Simulation summary

Task: estimate the hybrid DFT (HSE06) result for the (11-20) surface of Ga2AlAs3 (P3m1) (10.2 Å film).
Answer: calculated smallest direct gap 1.849 eV

Q: What does LAK give for tin on the indium site in cubic ordered NiAl₀.₇₅In₀.₂₅ (Im-3m) (1/4 substitution)?
A: The density of states within about 0.4 eV of the Fermi level is 0.454 states/eV per atom.

Q: What does PET-MAD-S 1.6 (machine-learned potential) give for orthorhombic PdPb₄ (Ccce)?
A: The bulk modulus is 41 GPa.

Q: What does DFT (r2SCAN) give for monoclinic TiNb₂Mo₅ (Cm) (ε_biaxial = -2.4%, strain plane (001) in the ordered-cell basis)?
A: The density of states within about 0.4 eV of the Fermi level is 0.659 states/eV per atom.

Task: estimate the DFT (LDA) result for CuPd5P2As2 (Fmm2).
Answer: calculated band gap 0.00 eV

Q: What does DFT (r2SCAN) give for trigonal ordered Cd₀.₅Mg₀.₅Te (P3m1)?
A: The calculated band gap is 1.75 eV.

Task: estimate the DFT (LDA) result for the (100) surface of Ge4S3Se5 (C2) (15.3 Å film).
Answer: ionization energy 5.83 eV

Task: estimate the DFT (r2SCAN) result for rhombohedral TiNiSi₄ (R-3m).
Answer: calculated band gap 0.00 eV

Q: What does PET-MAD-S 1.6 (machine-learned potential) give for orthorhombic In₄N₃Sb (Pmm2)?
A: The volume is 19.0 Å³/atom.

Task: estimate the DFT (PBE) result for orthorhombic ordered W₀.₅Mo₀.₅S₂ (Pmma).
Answer: calculated band gap 0.75 eV
Measurements on W0.5Mo0.5S2 (alloy, P63/mmc) find a band gap of 1.4 eV (photoluminescence at ambient conditions).

Q: What does DFT (r2SCAN) give for chalcopyrite LiInTe₂?
A: The volume is 33.3 Å³/atom.

Task: estimate the DFT (r2SCAN) result for the (100) surface of orthorhombic VWN₂ (Imm2) (slab thickness = 8.5 Å) (remark: doubtful: it includes the strain energy of another functional's geometry).
Answer: surface energy 2.75 J/m2

Q: What does DFT (PBEsol) give for orthorhombic HfGe₂ (Cmcm)?
A: The density of states within about 0.4 eV of the Fermi level is 0.281 states/eV per atom.

Task: estimate the rev-vdW-DF2 result for a two-dimensional structure of α-GeSe (2-layer) (remark: doubtful).
Answer: mean electron effective mass 0.17 m_e

Q: What does HSE06@PBE give for the (110) surface of zinc-blende GaP (F-43m) (slab thickness = 11.5 Å)?
A: The calculated smallest direct gap is 2.440 eV.
Experimentally, bulk GaP (zincblende, F-43m) has a smallest direct gap of 2.78 eV (300 K).

Task: estimate the EAM (force field) result for monoclinic WMo₆ (C2/m).
Answer: bulk modulus 283 GPa

Q: What does MACE-MPA-0 (machine-learned potential) give for tetragonal SnO (remark: doubtful: it includes the strain energy of another functional's geometry)?
A: The formation energy is -1.41 eV/atom.
In the lab, SnO (P4/nmm) shows a formation enthalpy of -286 kJ/mol, or -1.48 eV/atom (tetragonal).

Q: What does WC give for the (010) surface of monoclinic ordered Hf₀.₅Ti₀.₅O₂ (P2₁/m) (slab thickness = 7.3 Å)?
A: The electron affinity is 3.95 eV.

Task: estimate the DFT (PBE) result for the (11-20) surface of SrPbCl4 (R-3m) (5.0 Å film).
Answer: mean distance to the nearest neighbour 2.795 Å, distance between the film's outermost nuclei 2.996 Å and shortest distance between two atoms 2.728 Å

Q: What does WC give for a neutral zinc-site vacancy in rhombohedral ordered Mg₀.₅Zn₀.₅O (R-3m) (calculated in a cell of 28 atoms) (remark: doubtful: the moment doesn't fit the electron count, so bands are partly filled on this k-mesh)?
A: The net spin moment of the cell is 1.877 μB and the largest spin moment on one atom is 0.134 μB.

Q: What does DFT (PBE) give for the (11-20) surface of SnSi3 (R3m) (4.1 Å film, hydrogen-capped)?
A: The surface energy relative to the bulk and H2 molecules is 0.130 J/m².

Q: What does DFT (r2SCAN) give for orthorhombic ordered AlP₀.₂As₀.₈ (Imm2) (remark: doubtful: it includes the strain energy of another functional's geometry)?
A: The formation energy is -0.65 eV/atom.

Task: estimate the DFT (PBEsol) result for the (11-20) surface of trigonal ordered Si₀.₅Ge₀.₂₅Sn₀.₂₅ (P3m1) (4.1 Å film with H-terminated surfaces).
Answer: distance between the film's outermost nuclei other than H 2.099 Å and shortest distance between two atoms other than H 2.352 Å

Task: estimate the DFT (PBE) result for the (100) surface of SiGe (Pmma) (9.9 Å film, hydrogen-capped).
Answer: surface energy relative to the bulk and H2 molecules 0.229 J/m²